{"formula": "hexagonal BaTi3Bi5", "sg": "#191", "xc": "r2SCAN+rVV10", "net magnetization [μ_B/atom]": 0.00}
{"formula": "trigonal Hf3AlC2", "sg": "#164", "xc": "DFT-LDA", "volume [Å³ per atom]": 14.1}
{"formula": "rhombohedral Na2Ba4O5", "sg": "#166", "xc": "r2SCAN+rVV10", "net magnetization [μ_B/atom]": 0.00}
{"formula": "hexagonal Ta4Si3N8", "sg": "#194", "xc": "r²SCAN", "K_0 [GPa]": 309}
{"formula": "orthorhombic GeS", "sg": "#62", "xc": "r²SCAN", "volume [Å³ per atom]": 21.6, "experiment": "volume 20.54 Å³/atom (diffraction)"}
{"formula": "trigonal PbBiHf4N3", "sg": "#156", "xc": "r²SCAN", "enthalpy of formation [eV atom⁻¹]": -1.27}
{"formula": "cubic Sr3AsBr3", "sg": "#221", "case": "(310) surface plane", "xc": "r²SCAN", "surface energy σ [J m-2]": 0.44}
{"formula": "monoclinic Mo20FeSi42", "sg": "#3", "xc": "r²SCAN", "remark": "the magnetic order is undecided", "maximum local magnetic moment [μ_B]": 1.94, "magnetisation μ_0M [T]": 0.03, "energy gain of the FM state over the most stable alternative spin configuration [meV per magnetic atom]": 0.0}
{"formula": "monoclinic Tb2GaAlO6", "sg": "#14", "case": "(010) surface plane, against: GaN", "xc": "r²SCAN", "remark": "4f levels left out", "ionization potential (semilocal DFT) [eV]": 7.06, "electron affinity (semilocal DFT) [eV]": 1.18}
{"formula": "Ra2Ba2O(O2)3", "sg": "C2/m", "xc": "r2SCAN+rVV10", "volume [Å³ per atom]": 18.2}
{"formula": "trigonal Al3TaN4", "sg": "#156", "case": "(11-22) surface plane", "xc": "r²SCAN", "surface energy σ [J m-2]": 2.17}
{"formula": "tetragonal AgBF4", "sg": "#82", "xc": "HSE", "calculated band-gap energy [eV]": 5.19}
{"formula": "trigonal Zr4GaPb2N2", "sg": "#156", "case": "(0001) surface plane, slab: large", "xc": "r²SCAN", "r²SCAN adsorption energy of CO [eV]": -0.58}
{"formula": "NiFeHfTi2Mo17S39", "sg": "P1", "xc": "r²SCAN", "formation energy with respect to competing phases [meV per atom]": 89}
{"formula": "orthorhombic Ba16PbPt7O24", "sg": "#38", "case": "(100) surface plane", "xc": "r²SCAN", "surface energy σ [J m-2]": 0.52}
{"formula": "MgSc8In22TcS48", "sg": "R3", "xc": "r²SCAN", "enthalpy of formation [eV atom⁻¹]": -1.09}
{"formula": "tetragonal ScV2O4", "sg": "#141", "xc": "r²SCAN", "volume [Å³ per atom]": 11.2}
{"formula": "rhombohedral MgSnF6", "sg": "#148", "xc": "r²SCAN", "smallest principal effective mass of holes [m_0]": 10.35, "hole effective mass in the heaviest direction [m_0]": 13.14, "abs(E_v↑ − E_v↓) [eV]": 0.00, "energy separation to the next band at the valence band maximum [eV]": 0.04}
{"formula": "RbClO4", "sg": "P21/m", "xc": "HSE", "calculated band-gap energy [eV]": 7.94}
{"formula": "Pt3Al", "sg": "I4/mcm", "case": "(101) surface", "xc": "RPBE", "RPBE ΔE_ads(*H) [eV]": -0.45, "ΔE_ads(OH) at the RPBE level [eV]": 0.04, "RPBE adsorption energy of H relative to that of OH [eV]": -0.49}
{"formula": "orthorhombic Rb5Gd2Sc3O10", "sg": "#63", "xc": "r2SCAN+U, at the ground state's structure", "estimated energy separation from the Ce³⁺ 5d state to the conduction band minimum [eV]": 0.30}
{"formula": "Li2CaMgAl2N4", "sg": "P21", "case": "(102) surface", "xc": "r²SCAN", "surface energy σ [J m-2]": 1.17}
{"formula": "cubic Gd3Cu2Al3O12", "sg": "#230", "xc": "r2SCAN+U, with faces that a learned potential relaxed and DFT didn't", "5 nm particle formation energy from slabs optimized with a machine learning potential rather than DFT [eV atom⁻¹]": -2.696}
{"formula": "tetragonal Rb2MgHfO2F4", "sg": "#123", "case": "(100) surface plane", "xc": "r²SCAN", "remark": "may be polar", "surface energy σ [J m-2]": 0.84}
{"formula": "orthorhombic Ca5Au2Tl4", "sg": "#55", "case": "(120) surface plane", "xc": "r²SCAN", "surface energy σ [J m-2]": 0.78}
{"formula": "triclinic PbCd15Ga16O16N16", "sg": "#1", "xc": "HSE", "volumetric mass density [g/cm^3]": 6.69}
{"formula": "trigonal BaTi15C12S6", "sg": "#162", "xc": "r²SCAN", "K_0 [GPa]": 135}
{"formula": "Ni3GaSi5", "sg": "Imm2", "xc": "GGA-PBEsol", "volume [Å³ per atom]": 13.2}
{"formula": "rhombohedral Sc6WC6", "sg": "#148", "xc": "r²SCAN", "volume [Å³ per atom]": 13.3}
{"formula": "ZrS", "sg": "C2/m", "xc": "r²SCAN", "net magnetization [μ_B/atom]": 0.00}
{"formula": "rhombohedral KHf4N5", "sg": "#166", "xc": "GGA-PBEsol", "calculated band-gap energy [eV]": 0.00}
{"formula": "zinc-blende BeS", "sg": "F-43m", "xc": "r2SCAN+rVV10", "volumetric mass density [g/cm^3]": 2.38, "cohesive energy [eV atom⁻¹]": 4.72, "experiment": "density 2.36 g/cm³ (ZnS type), cohesive energy 200.8 kcal/mol (zincblende)"}